[SevenNet-0 (machine-learned potential)] SrIr3Al2 (P6/mmm): C44 = 35.78 GPa, ν (Hill average) = 0.357, polycrystalline longitudinal sound velocity = 3.872 km/s, polycrystalline transverse sound velocity = 1.827 km/s, θD^el = 232.6 K
[PET-OMat-S (machine-learned potential)] PuRu (Pm-3m), +1.6% uniaxial strain along [110]: V/N = 19 Å³ per atom; vs experiment: unstrained PuRu (Pm-3m): volume 19.03 Å³/atom (diffraction)
[PET-OMAD-S (machine-learned potential)] AgSbSn (#156): V/N = 24 Å³ per atom
[vdW-DF-cx] L21 AlCo2Nb, uniaxial strain ε = -1.5% along [001]: mean density of states in a window of roughly ±0.2 eV centred on EF = 0.425 states/eV per atom, avg. Fermi velocity vF = 2.775 10⁵ m/s, DOS spin polarization near EF = 28.81 %, largest local magnetic moment (spin contribution) = 0.988 μB; vs experiment: unstrained AlCo2Nb (Fm-3m): ordered moment 0.67 μB (for Co)
[MS-B86bl] Cu3MgNi3Sc5 (#44): mean density of states in a window of roughly ±0.4 eV centred on EF = 0.640 states/eV per atom
[MACE-MPA-0 (machine-learned potential)] AgMg6Ni2 (#164) (remark: without LO-TO splitting): top zone-centre optical mode = 296 cm-1
[DD-RSH-CAM] Cs2H2SSe (P-1), P-1 order with 100% unlike pairs: computed Eg = 5.4 eV
[LAK] hexagonal GeMn3: computed Eg = 0.0 eV; vs experiment: GeMn3 (phase not stated): band gap 0 eV (a metal, no gap)